DFT results

DFT (LDA) run on InYAl₄N₆ [Cm, #8] finished: conduction-band effective mass = 0.27 m₀
DFT (PBE) run on ordered Cd₀.₇₅Zn₀.₂₅S₀.₂₅Se₀.₇₅ [Pm, #6], biaxial ε∥ = +1.6%, (001) plane finished: lattice constant a = 7.081 Å, lattice constant b = 4.318 Å, lattice parameter c = 7.242 Å, density = 5.036 g/cm^3, average nearest-neighbor distance = 2.546 Å, shortest Zn–neighbor distance in the first coordination shell = 2.377 Å
DFT (PBE) run on Fe2TeO6 [P42/mnm], spins ferromagnetic finished: magnetization M = 0.28 Bohr magnetons per atom
DFT (PBEsol) run on YSc₂AlN₄ [I4̄m2, #119] finished: conduction-band effective mass = 0.21 m₀
PET-OMat-S (machine-learned potential) run on PdAl₂Si₂ [P3̄m1, #164] finished: formation energy = -0.07 eV atom⁻¹
MACE-MPA-0 (machine-learned potential) run on NiAs-type MoN [P63/mmc], +4.5% shear strain between [1-100] and [11-20] finished: energy relative to the unstrained structure = 12.08 meV per atom, σ_shear = 8.590 GPa
DFT (LDA) run on LiMgPdSn-type RuFeCoSi finished: magnetization M = 1.06 Bohr magnetons per atom; vs measured: saturation moment per atom 1.2 μB (5 K, isothermal magnetisation)
DFT (PBE) run on Mo₃Mn₃B₄ [Pm, #6] finished: lattice constant a = 5.688 Å, lattice constant b = 3.143 Å, lattice parameter c = 5.697 Å, β angle of the conventional unit cell = 90.70 degrees
GFN1-xTB (tight binding) run on CoNi₃Si₈ [C2/m, #12], biaxial ε∥ = -2%, (100) plane finished: volume per atom = 14.4 A^3/atom
DFT (LDA) run on ordered LiCl₀.₅Br₀.₅ [R3̄m, #166] finished: bulk modulus = 37 GPa
HSE06@PBE run on CaMgRb₂F₆ [Fm3̄m, #225] finished: calculated Eg^dir = 8.915 eV
DFT (PBE) run on AuCu3-type YTl₃ finished: average DOS within approximately ±0.2 eV of the Fermi level = 0.461 states/eV per atom
DFT (r2SCAN) run on fluorite-type CoSi₂ [Fm3̄m, #225] finished: volume per atom = 12.6 A^3/atom; vs measured: volume 12.87 Å³/atom (diffraction)
GW (G0W0@PBEsol) run on rhombohedral CsGeBr₃ finished: calculated Eg^dir = 1.075 eV
DFT (r2SCAN) run on V₂NiSi₆ [Immm, #71] finished: average DOS within approximately ±0.2 eV of the Fermi level = 0.462 states/eV per atom
MACE-MPA-0 (machine-learned potential) run on CrTi2TaC4 [Cmmm] finished: volume per atom = 9.9 A^3/atom
PET-OMat-S (machine-learned potential) run on Ta₂Mo₄CN₅ [P3m1, #156] finished: volume per atom = 10.4 A^3/atom
DFT (PBE) run on FeZnSSe [Cm, #8], biaxial ε∥ = +1.6%, (001) plane finished: calculated E_gap = 0.00 eV
PBE+U run on RbInVO₄ [Imm2, #44] finished: volume per atom = 21.0 A^3/atom
rSCAN run on TaW₃N₄ [Pmm2, #25] (remark: doubtful: it includes the strain energy of another functional's geometry) finished: formation energy = -0.52 eV atom⁻¹
LAK run on Ta₂O₅ [Pmm2, #25] (remark: doubtful: it includes the strain energy of another functional's geometry) finished: formation energy = -3.18 eV atom⁻¹; vs measured: Ta2O5 (phase not stated): formation enthalpy -2090 kJ/mol (298 K)
MACE-MPA-0 (machine-learned potential) run on TiMoN₂ [P4/mmm, #123] finished: VRH shear modulus G = 79.70 GPa, Hill-averaged Young's modulus = 218.4 GPa, elastic stiffness c11 = 402.0 GPa, elastic stiffness c12 = 305.8 GPa, elastic stiffness c13 = 143.0 GPa, elastic stiffness c33 = 534.4 GPa
DFT (LDA) run on WRu [P4/mmm, #123] finished: density = 16.46 g/cm^3, average nearest-neighbor distance = 2.715 Å, lattice constant a = 2.758 Å, lattice parameter c = 3.776 Å, average distance from the Ru site to its 8 nearest neighbors = 2.715 Å
PBE+D3(BJ) run on AlBN2 [P-6m2] finished: calculated Eg^dir = 2.293 eV
DFT (PBEsol) run on TiSi [Cmmm, #65], biaxial ε∥ = -3%, (001) plane finished: average DOS within approximately ±0.2 eV of the Fermi level = 0.507 states/eV per atom, energy relative to the unstrained structure = 19.14 meV per atom, mean biaxial stress (tension positive) = -7.052 GPa
MACE-MPA-0 (machine-learned potential) run on CdIn₂SiO₆ [P4/mmm, #123] finished: lowest ω_opt(Γ) (< 0 if imaginary) = -368.9 1/cm
DFT (PBEsol) run on CuInW₂O₈ [P2, #3], +1% uniaxial deformation along [001] finished: longest Cu–neighbour distance in the first coordination sphere = 2.321 Å
r²SCAN+rVV10 run on filled skutterudite BaFe₄Sb₁₂ finished: magnetization M = 0.12 Bohr magnetons per atom
DFT (PBE) run on AuGaSe₂ [I222, #23], with the lattice vectors of TlGaSe₂ finished: average nearest-neighbor distance = 2.618 Å, mean first-shell distance ⟨R⟩ for the Au site = 3.217 Å
MS2 run on Ti₂NbVN₄ [Pmmm, #47], biaxial ε∥ = -3%, (001) plane finished: average DOS within approximately ±0.2 eV of the Fermi level = 0.539 states/eV per atom
DFT (r2SCAN) run on ordered HfSn₀.₇₅Ge₀.₂₅ [P4̄3m, #215] finished: density = 7.237 g/cm^3, average nearest-neighbor distance = 2.700 Å, lattice constant a = 6.401 Å, average distance from the Hf site to its 4 nearest neighbors = 2.774 Å
DFT (PBEsol) run on PtAu [P6̄m2, #187] finished: formation energy = 0.05 eV atom⁻¹